Calculated properties

| compound | space group | system | functional | remark | result | expt. |
|---|---|---|---|---|---|---|
| tetragonal Nb-Pt-Pd compound Nb2PtPd | I4/mmm, tetragonal | - | HSE06 | without LO-TO splitting | top zone-centre optical mode 245 cm⁻¹ | - |
| orthorhombic Mg2In2I3BrCl2 | Fmmm, orthorhombic | - | TPSSh | - | calculated band gap E_g 2.82 eV | - |
| orthorhombic SrO2 (strontium oxide) | Immm, orthorhombic | - | r2SCAN | - | ΔE relative to C2/c 17.12 meV/atom | - |
| YScAlN3 | P3m1 | - | PBEsol | - | calculated minimum vertical band gap 1.393 eV | - |
| LuSbO4 | Cmmm | - | r2SCAN | - | mean atomic volume 12.9 Å³ per atom | - |
| tetragonal Ti-Hf-Ni-Au compound TiHfNiAu | P4mm, tetragonal | - | optB88-vdW | - | E_form -0.43 eV atom⁻¹ | - |
| L-Mg2NF | - | pressurized to 20 GPa | vdW-DF-C09 | - | mean atomic volume 9.5 Å³ per atom | Mg2NF (I41/amd) at ambient pressure: volume = 11.00 Å³/atom (diffraction) |
| Sn4RuP4 | P1 | - | PBEsol | - | E_form -0.18 eV atom⁻¹ | - |
| orthorhombic Ba2CdBiAs (barium cadmium bismuth arsenide) | Cmc2_1, orthorhombic | - | PBEsol | - | bulk elastic modulus 35 GPa | - |
| rhombohedral Hf2CSe | R-3m, rhombohedral | - | PET-MAD-S 1.6 (machine-learned potential) | - | bulk elastic modulus 150 GPa | - |
| orthorhombic CSe | Pnma, orthorhombic | pressurized to 1 GPa | r2SCAN+D3(BJ) | - | a-axis length 7.732 angstrom; lattice constant b 6.250 angstrom; ρ_calc 3.180 g/cc; average nearest-neighbor distance ⟨d_NN⟩ 1.668 angstrom; minimum first-shell distance around C 1.668 angstrom; longest center-to-vertex distance in the C coordination polyhedron 1.668 angstrom | - |
| trigonal Ga3AlAs2Sb2 | P3m1, trigonal | (11-20) plane strained biaxially by -3%, remaining dimensions unchanged | optPBE-vdW | - | total energy per atom referenced to zero strain 20.58 meV/atom; mean biaxial stress (tension positive) -4.272 GPa | - |
| rock-salt GaN | Fm-3m | -2% biaxial strain in the (111) plane | GFN1-xTB (tight binding) | - | total energy per atom referenced to zero strain 6.475 meV/atom; mean biaxial stress (tension positive) -4.887 GPa | - |
| monoclinic Mg2Zn3CdSe2Te4 | C2, monoclinic | - | PBEsol | doubtful | ⟨ε_∞⟩ 7.440; direction-averaged n(0) 2.728 | - |
| Co2Al2Si | P-3m1 | -1% uniaxial strain along [0001] | HSE06 | - | mean atomic volume 12.4 Å³ per atom | - |
| trigonal Cs2PuCl6 (cesium plutonium chloride) | P-3m1, trigonal | (11-20) plane strained biaxially by +2.4%, remaining dimensions unchanged | r2SCAN | - | total magnetic moment per atom 0.44 μ_B/atom | - |
| tetragonal Ag2InGaS4 (silver indium gallium sulfide) | I-4, tetragonal | - | PET-MAD-S 1.6 (machine-learned potential) | - | lattice thermal conductivity (κ_xx + κ_yy + κ_zz)/3 at room temperature 0.754 W/mK; in-plane (⊥ c) lattice thermal conductivity at room temperature 0.799 W/mK; κ_L,c(300 K) 0.665 W/mK; directionally averaged lattice thermal conductivity at room temperature without isotope scattering 0.757 W/mK | - |
| HfRhPtAl | I-4m2 | - | PET-OMat-S (machine-learned potential) | - | E_form -1.02 eV atom⁻¹ | - |
| BeLiAgGeS4 | I-4 | - | LDA | - | m_e* 0.43 m₀ | - |
| rhombohedral Nb4N3 (niobium nitride) | R-3m, rhombohedral | - | PET-MAD-S 1.6 (machine-learned potential) | - | bulk elastic modulus 180 GPa | - |
| tetragonal TmSc2O4I | P4/mmm, tetragonal | - | r2SCAN | - | electronic density of states near the Fermi level (within about 0.2 eV) 0.629 states/eV per atom; degree of spin polarisation around E_F -100 %; maximum local spin moment 1.916 μ_B | - |
| cubic SnPtGe (tin platinum germanide) | F-43m, cubic | - | PBEsol | - | lowest optical-branch frequency at the BZ center (negative for an imaginary mode) 137.4 cm⁻¹; electron-phonon coupling parameter 0.556; electron MFP at room temperature 7.605 nm | - |
| tetragonal LiBa4CuC2O10 | I-42m, tetragonal | +1.5% axial strain along [100] at fixed cross-section | BLYP+D3 | - | calculated band gap E_g 1.13 eV | - |
| tetragonal Co4Ni4AsP3 | I4mm, tetragonal | pressurized to 5 GPa | r2SCAN | - | ΔV/V_0 -2.294 % | - |
| ScRhPtPd | Pmmm | - | HSEsol+SOC | - | mean atomic volume 14.9 Å³ per atom | - |
| Al3GaN2As2 | Amm2 | - | PET-OMAD-S (machine-learned potential) | - | mean atomic volume 15.9 Å³ per atom | - |
| Ba2CuZnGe2 | P-6m2 | on the lattice of Ba2CuZnSn2 | optB88-vdW | - | electronic density of states near the Fermi level (within about 0.2 eV) 0.796 states/eV per atom | - |
| orthorhombic Mg-In compound MgIn3 | Fmmm, orthorhombic | - | HSE12 | - | mean atomic volume 24.6 Å³ per atom | - |
| hexagonal ZrRu6P4 (zirconium ruthenium phosphide) | P-6m2, hexagonal | - | AM05 | - | mean atomic volume 13.4 Å³ per atom | - |
| Cs2AgAs | Cmcm | +4.5% biaxial strain in the (001) plane | PET-OMAD-S (machine-learned potential) | - | total energy per atom referenced to zero strain 13.61 meV/atom; mean biaxial stress (tension positive) 1.229 GPa | - |
| CsAcSeTe | R3m | -1.6% uniaxial strain along [0001] | HSE06 | - | calculated minimum vertical band gap 3.069 eV; total energy per atom referenced to zero strain 1.182 meV/atom; σ_uniaxial (tensile > 0) -0.553 GPa | - |
| rhombohedral ordered Mg0.75Cd0.25Se | R-3m, rhombohedral | - | r2SCAN | - | mean atomic volume 21.2 Å³ per atom | - |